First-principles data

Formula; Symmetry; Theory; Remark; Volume [Å³ per atom]; measured
Pb2V2O5(SeO3)2; P-1; RPBE; it relaxed far from the starting structure; 21.2; volume = 14.04 Å³/atom (293 K, diffraction)
CsCl-type GaNi; -; MACE-MPA-0 (a learned potential that was trained on PBE), at its own relaxed structure and not DFT's; -; 12.4; volume = 12.09 Å³/atom (diffraction)
trigonal rubidium iron molybdate; P-3m1; optB88-vdW; -; 17.4; -
orthorhombic barium bromide; Pnma; DFT (r2SCAN); -; 34.6; volume = 33.90 Å³/atom (diffraction)
orthorhombic Fe4O5; Cmcm; DFT (LDA); -; 8.7; volume = 9.94 Å³/atom (diffraction)
cubic SnNiCu2; Fm-3m; RPBE; -; 14.5; volume = 13.26 Å³/atom (diffraction)
Na; Im-3m; RPBE; -; 39.4; volume = 39.49 Å³/atom (293 K, diffraction)
cubic uranium trialuminide; Pm-3m; PET-OMat (a learned potential that was trained on PBE), at its own relaxed structure and not DFT's; -; 19.4; volume = 19.23 Å³/atom (diffraction)